Calculated properties

At the MACE-MPA-0 (machine-learned potential) level, Fe1 Rh5 in P4/mmm (under 10 GPa pressure) (remark: not the ground state) shows a cell volume per atom of 13 Å3/atom. According to EAM (force field), Ag6 Mg1 Ta1 in P4/mmm has a cell volume per atom of 18 Å3/atom. At the r2SCAN+D3(BJ) level, Hf1 S3 Se3 Zr2 in R3 (-1% axial strain in the [11-20] direction) shows a cell volume per atom of 24 Å3/atom. According to optB86b-vdW, Ga3 Hf5 in P63/mcm has a cell volume per atom of 19 Å3/atom. Measurements on it find a volume of 19.48 Å³/atom (diffraction). At the DFT-r2SCAN level, Ag2PbSnO4 in P-6m2 (at 9 GPa) shows a cell volume per atom of 15 Å3/atom. At the MS1 level, Bi1 Te1 in P63/mmc shows a cell volume per atom of 32 Å3/atom. In experiments on Bi1 Te1 (P-3m1), the volume is 33.94 Å³/atom (diffraction). According to SevenNet-0 (machine-learned potential), Ag2TiTe3 in Cmc21 has a cell volume per atom of 33 Å3/atom. According to DFT-r2SCAN, Hg2 Po1 Te1 in P4/mmm (+1% axial strain in the [110] direction) has a cell volume per atom of 30 Å3/atom.